Simulation summary

1. Au3Cd2Si [R-3m, #166]: HSE06 computed E_gap 0.00 eV
2. CdHg3ZnSTe4 [Cm]: HSE06 computed E_gap 0.55 eV
3. SiO2 [I4/m]: r²SCAN computed E_gap 7.39 eV [measured: SiO2 (amorphous, fused silica): band gap = 9.0 eV (298 K)]
4. HfSH2 [R3m, #160]: HSE06 E_f -0.98 eV atom⁻¹
5. SnZrO4 [C2/c, #15]: PET-OMAD-S (machine-learned potential) mean κ_lat (T = 300 K) 6.411 W/m·K, lattice thermal conductivity (κ_xx + κ_yy + κ_zz)/3 at 300 K with one isotope per element 6.461 W/m·K
6. Sn2ZrS2Se4 [P3m1, #156], +1.2% uniaxial strain along [0001]: rVV10 average volume per atom 25.9 Å3/atom
7. Pt3ZrS4Se4 [P3m1, #156]: r2SCAN+D3(BJ) crystallographic density D_x 7.287 g/cc, mean distance to the closest neighbouring atom 2.453 angstrom, unit-cell edge length a 7.217 angstrom, lattice parameter c 5.661 angstrom, avg. distance from Pt to its 6 NNs 2.463 angstrom, avg. distance from Zr to its 6 NNs 2.633 angstrom
8. TiP2O6F2 [P-3m1, #164], +0.75% biaxial strain in the (0001) plane: HSE06+D3 computed E_gap 4.06 eV
9. MgScCo3Ni [R3m]: LDA net magnetization 0.53 μB per atom
10. AuPdRhZr [Pmmm, #47], -1.6% uniaxial strain along [010]: HSE06 computed E_gap 0.00 eV
11. Ga2AlNSb2 [Imm2]: r2SCAN+SOC average volume per atom 21.2 Å3/atom
12. Al3Ag2Sr [P6/mmm, #191], on the lattice of SrPd2Al3: r²SCAN near-Fermi-level density of states (DOS, window half-width ≈ 0.2 eV) 0.270 states/eV per atom
13. Sn4GaZnCo6 [P6/mmm, #191]: GAM (remark: doubtful) E_f 0.09 eV atom⁻¹
14. Co2Si [Fm-3m, #225], -2% biaxial strain in the (001) plane: OFR2 net magnetization 0.13 μB per atom
15. Ga3NiLa [I-4m2, #119]: PBEsol+DMFT max. long-lived d moment (PM state) 0.094 μ_B, maximum instantaneous local moment of a d shell 0.995 μ_B, m*/m_band 1.206
16. HgK2Br3Cl [Cm, #8]: DD-r2SCANH computed E_gap 4.49 eV
17. Sn2NbZrSb2 [P4mm, #99]: r²SCAN average volume per atom 23.0 Å3/atom
18. Ga2SiTe [I-42d]: PBEsol (remark: doubtful) static dielectric constant ε_0 16.9
19. ZrO2 [P42/nmc]: PET-OMAD-S (machine-learned potential) average volume per atom 11.1 Å3/atom [measured: volume = 11.13 Å³/atom (diffraction)]
20. m-NbLaO4, -2% biaxial strain in the (010) plane: HSE06 computed E_gap 5.31 eV [measured: NbLaO4 (C2/c): optical gap = 4.35 eV (from a fit that allows for excitons, at an unstated temperature, by diffuse reflectance, on a powder)]
21. Si3CGe2 [I-4m2, #119], -3.6% uniaxial strain along [110]: HSEsol E(ε) − E(0) 10.29 meV/atom, longitudinal stress in uniaxial tension (+) or compression (−) -5.287 GPa
22. ordered MgSe0.5Te0.5 [R-3m, #166]: PET-OMAD-S (machine-learned potential) average volume per atom 22.9 Å3/atom
23. K2Li2SrP2 [R-3m]: MACE-MPA-0 (machine-learned potential) E_f -0.60 eV atom⁻¹
24. InCd2AgSe4 [I-42m, #121]: PBEsol lowest ω_opt(Γ) (< 0 if imaginary) 33.80 cm^-1